Calculated properties

1. Ti2TaMo6 (C2/m), (100) surface, 7.7 Å film: HISS computed band-gap energy 0.0 eV
2. In3Ga2P2Sb3 (11-20) (R3m), 6.5 Å thick layer: r2SCAN computed band-gap energy 0.6 eV
3. NbNi2, (001) film, thickness ≈ 11 Å, indices referred to the ordered cell, Ti substituted for the outermost Nb: PBEsol computed band-gap energy 0.0 eV
4. CaCo2As2 (P4/nmm), (100) surface, 4.0 Å film: PBEsol+DMFT computed band-gap energy 0.0 eV
5. CoPtNi2 (100) (I-4m2), 5.4 Å thick layer: PBEsol+DMFT computed band-gap energy 0.0 eV
6. VTeSe4 (C2/m), sheet, number of layers: 2: r²SCAN+D3(BJ) computed band-gap energy 0.0 eV
7. Cs2PdHgCl6 (I4/mmm): PBEsol computed band-gap energy 1.0 eV
8. PtCu2, (001) film, t ≈ 11 Å, outermost Cu atoms replaced with Ag: r2SCAN computed band-gap energy 0.0 eV
9. Pb4SnSe2Te3 (Cm), (010) surface, 4.4 Å film: HSEsol computed band-gap energy 1.8 eV
10. MnIrCl6 (C2): PBEsol+DMFT computed band-gap energy 0.0 eV
11. Zr2NbRh (P4/mmm): HSE06 computed band-gap energy 0.0 eV
12. CaY3, (0001) film, about 11 Å thick ({0001} on the underlying hexagonal axes), with Sr for the outermost Ca: HSE06 computed band-gap energy 0.0 eV
13. CoPdNi (C2/m): PBEsol computed band-gap energy 0.0 eV
14. BaMgAg (001) (Pnma), 17.9 Å thick layer: r²SCAN+SOC computed band-gap energy 0.0 eV
15. Ta2MoGe2Si4 (C2): HSE06 computed band-gap energy 0.0 eV
16. TiSe2 (R-3m), sheet, number of layers: 2: HSE06+D3(BJ) computed band-gap energy 0.0 eV; vs experiment: TiSe2 (single layer, (1x1) normal phase, P-3m1): band gap = 0.1 eV (monolayer, film, 300 K, ARPES)
17. ScPd2Ga (P63/mmc): PBEsol computed band-gap energy 0.0 eV
18. Mg2PtAg2Pd (Pm): HSE06 computed band-gap energy 0.0 eV
19. L10 NiFe (110) (P4/mmm), 5.2 Å thick layer: r²SCAN+rVV10 computed band-gap energy 0.0 eV
20. InGaAlP3 (110) (Cmc2_1), 7.7 Å thick layer: r2SCAN computed band-gap energy 2.1 eV
21. Cs3RbCa2H8 (Amm2): revM06 computed band-gap energy 5.5 eV
22. TiRuCoAl (F-43m), (110) surface, 8.3 Å film: LDA computed band-gap energy 0.0 eV
23. RbLiCl2 (P4/nmm), (100) surface, 7.1 Å film: WC computed band-gap energy 4.5 eV
24. FeCo5Ga4 (110) (P4/mmm), 6.0 Å thick layer: HSE06 computed band-gap energy 0.0 eV